orthorhombic B4ReY(110) surface (space group Pbam, no. 55); DFT-r2SCAN; vacuum work function: 3.8 eV
scheelite-type BaMoO4(112) surface; DFT-r2SCAN; specific surface energy: 0.5 J/m^2
MnGa2 (space group P-1); DFT-r2SCAN; magnetization M: 0.0 Bohr magnetons per atom
Ti3Tc23Si3 (space group R3m); DFT-r2SCAN; cell volume per atom: 14 Å³ per atom
orthorhombic B7BeLa2(011) surface (space group Pmc21, no. 26); DFT-r2SCAN; specific surface energy: 2.0 J/m^2
trigonal Ir11La2Nd2 (space group P-3m1, no. 164); DFT-r2SCAN; ΔH_f: -0.5 eV atom⁻¹
trigonal CuTe2Y (space group P-3m1, no. 164); r²SCAN+rVV10; density: 5.98 g/cm³; formation energy ΔE_cp relative to the most competing phases: 101 meV per atom; cohesive energy per atom: 4.35 eV atom⁻¹
cubic Co7Hf4Sn4 (space group P-43m, no. 215); DFT-r2SCAN; bulk modulus K: 159 GPa
monoclinic MgO3Si (space group C2/m, no. 12); DFT-PBEsol; cell volume per atom: 10 Å³ per atom; vs experiment: MgO3Si (Pbca): volume 10.40 Å³/atom (diffraction)
MgHg2CdTe4 (space group I-42m); DFT-HSE06; calculated direct band gap: 1.11 eV; calculated energy gap including spin-orbit interaction: 0.82 eV
NaSrAlH2F4 (space group P321); DFT-HSE06; calculated energy band gap: 4.9 eV
alpha-B2CuO6Sr2; DFT-r2SCAN; cell volume per atom: 12 Å³ per atom; vs experiment: volume 12.26 Å³/atom (diffraction)
triclinic AsBa4LaS16Sr12 (space group P-1, no. 2); r²SCAN+rVV10; ΔH_f: -2.4 eV atom⁻¹
Ti2Nb2N3 (space group Pmma), (010) surface; DFT-r2SCAN; specific surface energy: 1.8 J/m^2
trigonal Se3Te (space group P3121, no. 152); DFT-HSE06; calculated direct band gap: 1.32 eV; calculated energy gap including spin-orbit interaction: 0.99 eV
orthorhombic LaNi4Rh (space group Cmmm, no. 65), interstitial H; DFT-r2SCAN (remark: in a cell of 12 atoms); H binding energy (one added atom): 0.23 eV; relaxation volume of one H interstitial: 2.2 Å^3